Computed values

compound; space group; functional; remark; result; experiment
AlSiO3; P-31m; diffusion Monte Carlo on cohesion (with LDA's fixed nodes, against r2SCAN); -; change in cohesive energy on going from DFT to diffusion QMC 0.03 eV atom⁻¹; -
Hg3Se2S; Cc; r2SCAN+rVV10; -; "rigidity modulus 13 GPa; modulus of elasticity 35 GPa"; -
SnKO2; P-1; r²SCAN; -; mean atomic volume 17.6 A^3/atom; -
Hf3RuRh4; Pbam; GGA-PBEsol; -; calculated energy band gap 0.00 eV; -
Be2MgTe3; Cc; diffusion Monte Carlo on cohesion (with LDA's fixed nodes); -; diffusion Monte Carlo cohesive energy 3.261 eV atom⁻¹; -
AgInSiSe4; I-4; HSE; -; calculated energy band gap 2.27 eV; -
K2NaVOF5; I4mm; r2SCAN+U; the magnetic order is undecided; net magnetic moment μ 0.10 μ_B/atom; -
Cd5TeSe4; P3m1; HSE; -; calculated energy band gap 0.84 eV; CdSe0.8Te0.2 (alloy, P63mc): band gap 1.56 eV (film, optical absorption)